Crystal  Space group  Case  Theory  Remark  Highest Γ-point phonon frequency [cm^-1]  measured
dimolybdenum nitride (Mo2N)  P42/mnm  -  PBEsol  without LO-TO splitting  662  -
B2 RuGa  Pm-3m  +2% biaxial strain in the (110) plane  r2SCAN  without LO-TO splitting  227  -
TiTaSi2  P4/mmm  -  MACE-MPA-0 (machine-learned potential)  without LO-TO splitting  327  -
RuRhAgTi  F-43m  -  PBEsol  without LO-TO splitting  208  -
AlB2-type magnesium diboride  -  at a pressure of 10 GPa  PET-OMat-S (machine-learned potential)  without LO-TO splitting  720  -
rhombohedral aluminum carbide  -  at a pressure of 20 GPa  PBEsol  without LO-TO splitting  960  Al4C3 (R-3m): highest zone-centre phonon = 864 cm⁻¹ (the highest of six Raman-active modes, at room temperature, by Raman spectroscopy, on a powder)
MgMoN2  P63/mmc  biaxial ε_∥ = -2%, (0001) plane  PBEsol  without LO-TO splitting  810  -
cubic potassium antimonide  Fm-3m  -  PBEsol  without LO-TO splitting  116  -
YScAl2N4  P4mm  -  PET-OMat-S+D3(BJ) (machine-learned potential)  without LO-TO splitting  806  -
hcp technetium  P63/mmc  -  PET-OMAD-S (machine-learned potential)  without LO-TO splitting  192  -
Hf2TiC2N  P-3m1  -  PBEsol  without LO-TO splitting  668  -
Ru2GeTa  P4/mmm  -  r2SCAN  doubtful; without LO-TO splitting  216  -
zinc-blende ZnSe  F-43m  +2% biaxial strain in the (111) plane, other dimensions held  PBE  without LO-TO splitting  185  unstrained ZnSe (zinc blende, F-43m): highest zone-centre phonon = 205 cm⁻¹ (powder, 300 K, Raman scattering)
InGaN2  P-4m2  -  PBEsol  without LO-TO splitting  611  -
MoGeSi  Fdd2  -  PET-OMat-S (machine-learned potential)  without LO-TO splitting  364  -
AuAgZn2  Fm-3m  -  PET-OMAD-S (machine-learned potential)  without LO-TO splitting  156  -
Al2PAs  P3m1  -  PBEsol  without LO-TO splitting  412  -
trigonal yttrium oxyfluoride  -  -  r2SCAN  without LO-TO splitting  484  -
delafossite LaCuO2  -  -  PET-OMAD-S (machine-learned potential)  without LO-TO splitting  626  highest zone-centre phonon = 652 cm⁻¹ (3-layer polytype, powder, Raman)
spinel zinc silicate  -  -  PBEsol  without LO-TO splitting  804  -
sodium hexafluoroantimonate (NaSbF6)  Fm-3m  at a pressure of 10 GPa  PBEsol  without LO-TO splitting  758  -
α-Sn  Fd-3m  -  PET-OMat-S (machine-learned potential)  without LO-TO splitting  178  Sn (diamond cubic (alpha-Sn), Fd-3m): highest zone-centre phonon = 198 cm⁻¹ (film, 300 K, Raman spectroscopy)
SrPd5  P6/mmm  -  PET-OMAD-S (machine-learned potential)  without LO-TO splitting  254  -
HfZr2NbN4  P-6m2  -  PET-MAD-S 1.6 (machine-learned potential)  without LO-TO splitting  664  -